Calculations on monoclinic tritin tetroxide in P2<sub>1</sub>/c, monoclinic with QSGW yield a theoretical E<sub>g</sub> of 3.6 eV. Experiment gives Sn3O4 (P21/c) a band gap of 2.46 eV (powder, nanostructure, UV-vis diffuse reflectance).